First-principles data

| Crystal | Symmetry | System | Method | Transverse sound velocity v$_t$ of the polycrystalline aggregate [km/s] | Debye temperature derived from elastic moduli [K] | experimental value |
|---|---|---|---|---|---|---|
| Lu$_2$VAsO$_8$ | I-4m2, No. 119 | - | PET-OMAD-S (machine-learned potential) | 2.872 | 406.0 | - |
| zinc-blende cadmium sulphide | F-43m, No. 216 | - | GGA-PBEsol | 1.899 | 218.9 | CdS (P63mc): transverse speed of sound = 1.8 km/s (300 K), Debye temperature = 216 K (calorimetric, low-temperature limit, T = 0; Mn impurity present) |
| wurtzite zinc sulphide | - | ε_[0001] = +1%, uniaxial | GGA-PBEsol | 2.849 | 353.8 | unstrained ZnS (F-43m): transverse speed of sound = 2.78 km/s (from the shear modulus and density); unstrained ZnS (cubic, F-43m): Debye temperature = 315 K (300 K) |
| ordered AlSb$_{0.5}$P$_{0.5}$ | P-4m2, No. 115 | - | GGA-PBE | 3.260 | 368.0 | - |
| Ti$_2$Li | P6$_3$/mmc, No. 194 | - | GGA-PBEsol | 2.769 | 368.8 | - |
| MgPb$_3$Se$_4$ | Pm-3m, No. 221 | - | DFT-LDA | 2.061 | 230.6 | - |
| Ti$_4$Fe$_3$Re | Im-3m, No. 229 | - | PET-OMAD-S (machine-learned potential) | 3.152 | 445.3 | - |
| ordered Hf$_{0.75}$Ti$_{0.25}$B$_2$ | P6/mmm, No. 191 | - | DFT-LDA | 5.144 | 800.3 | - |
| ordered Hf$_{0.75}$Ti$_{0.25}$C | Pm-3m, No. 221 | - | PET-OMAD-S (machine-learned potential) | 3.765 | 545.9 | - |
| ordered Cs$_{0.75}$Rb$_{0.25}$H | Pm-3m, No. 221 | - | PBE+D4 | 1.576 | 165.6 | - |
| GaAl$_2$P$_2$As | I-4m2, No. 119 | - | SCAN | 3.918 | 468.5 | - |
| CaPb3Se4 | Pm-3m | - | PET-OMAD-S (machine-learned potential) | 1.803 | 197.7 | - |
| CSi$_3$ | P3m1, No. 156 | - | GGA-PBEsol | 4.452 | 605.9 | - |
| ordered PbSe$_{0.75}$S$_{0.25}$ | Pm-3m, No. 221 | - | GGA-PBEsol | 1.914 | 209.2 | - |
| Ca$_3$PbS$_4$ | Pm-3m, No. 221 | - | PET-OMAD-S (machine-learned potential) | 2.927 | 338.5 | - |
| SrGaSnH | P3m1 | +1.5% uniaxial strain along [0001] | GGA-PBEsol | 2.466 | 291.3 | - |
| ordered Ga$_{0.5}$Al$_{0.5}$P | P-4m2, No. 115 | +2% equibiaxial strain in (001) | GGA-PBEsol | 3.896 | 469.1 | - |
| GaB$_2$N$_2$P | I-4m2, No. 119 | - | r²SCAN | 6.277 | 968.0 | - |
| ordered K$_{1.75}$Na$_{0.25}$S | P-43m, No. 215 | - | GGA-PBEsol | 2.260 | 237.4 | - |
| Al2SbAs | P-4m2 | - | GGA-PBEsol | 2.878 | 321.9 | - |
| YPb3S4 | Pm-3m | - | DFT-LDA | 1.774 | 206.3 | - |
| Ge3Si | P-4m2 | -1.5% biaxial strain in the (001) plane | GGA-PBEsol | 3.384 | 400.8 | - |
| zinc-blende GaSb | F-43m | -1% biaxial strain in the (110) plane | GGA-PBEsol | 2.348 | 255.5 | unstrained GaSb (F-43m): transverse speed of sound = 2.52 km/s, Debye temperature = 266 K (referred to 0 K) |
| TaNbRu2Sb2 | P-4m2 | - | GGA-PBEsol | 2.659 | 331.8 | - |